When L21 NbCo$_2$Al (+3% shear deformation between [001] and [110]) is calculated with PET-OMat-S (machine-learned potential), the lowest optical phonon frequency at Γ (imaginary shown as negative) is 194.7 1/cm.
In the lab, V2O5 (P21/m) shows a highest zone-centre phonon of 1017 cm⁻¹ (powder, Raman spectroscopy). When β-V$_2$O$_5$ is calculated with PET-MAD-S 1.6+D3(BJ) (machine-learned potential) (remark: without LO-TO splitting), the highest phonon wavenumber at q = 0 (without LO–TO splitting) is 1057 1/cm.
When MgHgSnPbP$_4$ (space group No. 82) is calculated with HSE06, the computed E$_{gap}$ is 0.76 eV.
We ran LDA on MoSi2-type Ti2Pd (space group I4/mmm) and found that its average DOS within approximately ±0.2 eV of the Fermi level is 0.611 states/eV per atom and its mean Fermi velocity ⟨v$_F$⟩ is 4.271 10⁵ m/s.
When ScZn2 (space group P-3m1) is calculated with PET-OMAD-S (machine-learned potential), the bulk elastic modulus is 82 GPa.
When MnFe2Ni3 (space group P2/m) is calculated with LDA, the total magnetic moment per atom is 1.37 Bohr magnetons per atom.
We ran vdW-DF3-opt1 on Te (space group No. 152) (+3% shear deformation between [0001] and [1-100]) (remark: doubtful: it relaxed to a cell whose proportions differ from the given one's by over 8%) and found that its elastic strain energy is 4.378 meV/atom and its shear stress σ$_s$ is 1.462 GPa.
We ran PBEsol on Y$_2$ZnAl$_3$ (space group No. 156) and found that its heat of formation is -0.51 eV atom⁻¹.
When BaLaCu$_4$ (space group No. 191) is calculated with r²SCAN, the mean atomic volume is 22.6 Å^3/atom.
We ran HSE06 on MgScRuCu (space group No. 216) and found that its mean atomic volume is 15.8 Å^3/atom.
When NaBrF$_2$ (space group No. 194) is calculated with BEEF-vdW (remark: without LO-TO splitting), the highest phonon wavenumber at q = 0 (without LO–TO splitting) is 483 1/cm.
When ZnGa$_2$SiAs$_3$P (space group No. 8) is calculated with HSE06, the computed E$_{gap}$ is 1.82 eV.
We ran r2SCAN+D4 on CuC$_2$N$_2$S$_2$ (space group No. 2) (remark: not the ground state) and found that its total magnetic moment per atom is 0.14 Bohr magnetons per atom.
We ran HSE06 on Ni2B (space group I4/mcm) (at 6 GPa) and found that its average DOS within approximately ±0.2 eV of the Fermi level is 0.369 states/eV per atom.
We ran PBEsol on LiAlTe2 (space group P-3m1) and found that its heat of formation is -0.63 eV atom⁻¹.
When CdIn$_2$SiO$_6$ (space group No. 146) is calculated with r2SCAN+D3(BJ) (remark: doubtful: it includes the strain energy of another functional's geometry), the heat of formation is -2.02 eV atom⁻¹.
We ran PBEsol on GaAlPBi (space group P-4m2) and found that its Hill-averaged shear modulus G$_H$ is 29.47 GPa, its VRH Young's modulus is 75.61 GPa, its elastic modulus C$_{11}$ is 101.6 GPa, its elastic modulus C$_{12}$ is 27.90 GPa, its elastic modulus C$_{13}$ is 43.39 GPa and its elastic modulus C$_{33}$ is 89.50 GPa.
When Hf3TiO8 (space group C2/m) is calculated with HSE06, the computed minimum direct energy gap is 4.192 eV.
When Al$_4$Se$_3$S$_3$ (space group No. 8) (+1% strain along [001], no Poisson relaxation) is calculated with r2SCAN+D3(BJ), the mean NN distance is 2.324 Å, the shortest bond length from S to its first coordination sphere is 2.201 Å and the maximum first-shell S–neighbour separation r$_{max}$ is 2.376 Å.
We ran HSE06+D3(BJ) on ZrS$_2$ (space group No. 166) (P = 0.5 GPa) and found that its computed minimum direct energy gap is 2.243 eV.
We ran r²SCAN on SiIn (space group No. 8) (at the lattice parameters of SiSn) (remark: doubtful) and found that its average DOS within approximately ±0.2 eV of the Fermi level is 0.391 states/eV per atom.
We ran r²SCAN on Pb2HgZnTe4 (space group Pmm2) and found that its heat of formation is -0.27 eV atom⁻¹.
Measurements on Cd2V2O7 (P-1) find a volume of 12.79 Å³/atom (296 K, diffraction). We ran PBEsol on thortveitite-type Cd$_2$V$_2$O$_7$ and found that its mean atomic volume is 14.0 Å^3/atom.
When MgSnBr6 (space group R-3) (-3% biaxial strain in the (0001) plane) is calculated with PBEsol (remark: without LO-TO splitting), the highest phonon wavenumber at q = 0 (without LO–TO splitting) is 231 1/cm.